Computed values

[r2SCAN] Fr3GeF7 (P4/mbm): volume = 21 Å³ per atom
[r2SCAN+U] SrCoPuO5 (C2/c): volume = 15 Å³ per atom
[r2SCAN] Mn6NiGaN2 (Fm-3m): volume = 12 Å³ per atom
[r2SCAN] LaIrPH (P4/nmm): volume = 16 Å³ per atom
[r2SCAN] Ti3Ni2Cu3 (P-62m): volume = 13 Å³ per atom
[r2SCAN] TlPb2NpO8 (Cmmm): volume = 15 Å³ per atom
[r2SCAN+rVV10] In6IrSe2S (P1): volume = 27 Å³ per atom
[r2SCAN+rVV10] Cu2GeTe3 (P1): volume = 26 Å³ per atom
[r2SCAN] Cu12GaSi3 (P4/mmm): volume = 12 Å³ per atom
[r2SCAN] MgAg4Al3 (C2/m): volume = 17 Å³ per atom
[r2SCAN+rVV10] Rb2Ce2US6 (C2/m): volume = 32 Å³ per atom
[r2SCAN+rVV10] ZrBi2 (Pnnm): volume = 27 Å³ per atom
[r2SCAN] Pa3B2C4 (Immm): volume = 13 Å³ per atom
[r2SCAN] TiPdCuIn (F-43m): volume = 16 Å³ per atom
[r2SCAN] CaRu2GeC (Cmcm): volume = 16 Å³ per atom
[r2SCAN] KGeH3 (P21/m): volume = 17 Å³ per atom
[r2SCAN] Na2PdP2O7 (C2/c): volume = 13 Å³ per atom; vs measured: volume 12.96 Å³/atom (diffraction)
[r2SCAN] KAg5F8 (P1): volume = 15 Å³ per atom
[r2SCAN+rVV10] C16H16Au2Cl4CuN10 (C2/m): volume = 13 Å³ per atom
[r2SCAN] Ca4RhGe (C2/c): volume = 28 Å³ per atom
[r2SCAN] Y2Ge2Bi (P4/mbm): volume = 24 Å³ per atom
[r2SCAN] VAs (P-6m2): volume = 15 Å³ per atom
[r2SCAN] SrCaNi4 (F-43m): volume = 16 Å³ per atom
[r2SCAN+rVV10] Ba2NCl (R3m): volume = 27 Å³ per atom